In the lab, unstrained CuI (F-43m) shows a highest zone-centre phonon of 133 cm⁻¹ (single crystal, 80 K, Raman). Within DFT (LDA), CuI (P4/nmm) (+2% uniaxial strain along [110], other dimensions held) (remark: without LO-TO splitting) is found to have a highest optical phonon frequency at Γ of 178 cm⁻¹.
tetragonal Co1 Mn1 Ni3 Pd3 (P-4m2) was studied in DFT-PBEsol, where its net magnetic moment μ equals 1.12 μB/atom.
hexagonal Al1 Ga1 In2 Se6 (P-6m2) was studied in TPSS, where its volume per atom equals 25.1 Å3/atom.
orthorhombic Ru3 Ta1 Ti2 (Cmmm) ([001]–[100] shear strain: +2.25%) was studied in DFT-PBEsol, where its strain energy per atom equals 2.276 meV per atom and its shearing stress (τ) equals 2.211 GPa.
Experiment gives Ir (Fm-3m) a shear modulus of 210 GPa (fcc, 293 K), a Young's modulus of 527 GPa (dynamic), a C11 of 580 GPa (fcc, 298 K), a C12 of 242 GPa (single crystal, 300 K), a C44 of 256 GPa (single crystal, 300 K) and a Poisson's ratio of 0.26 (fcc, 298 K, annealed). Within GFN1-xTB (tight binding), iridium is found to have a G_H of 107.4 GPa, a VRH-averaged elastic modulus E of 275.8 GPa, an elastic modulus C11 of 349.4 GPa, an elastic modulus C12 of 144.0 GPa, an elastic modulus C44 of 110.7 GPa and a Poisson's ratio (Hill) of 0.284.
rhombohedral C1 Si1 Ta1 V1 (R3m) (+2.25% equibiaxial strain in (0001)) was studied in DFT-PBE, where its volume per atom equals 13.3 Å3/atom.
Within DFT-r2SCAN, monoclinic Al6 Cu2 Ir1 (P2/m) (at a pressure of 4 GPa) is found to have a volume per atom of 15.8 Å3/atom.
orthorhombic C3 Hf2 Ti1 (Immm) was studied in PET-OMAD-S (machine-learned potential), where its G_H equals 160.1 GPa, its VRH-averaged elastic modulus E equals 389.9 GPa, its Poisson's ratio (Hill) equals 0.218, its longitudinal wave velocity of the polycrystalline aggregate equals 6.473 km/s, its transverse acoustic velocity v_T in polycrystalline form equals 3.887 km/s and its θ_D from elastic constants equals 566.8 K.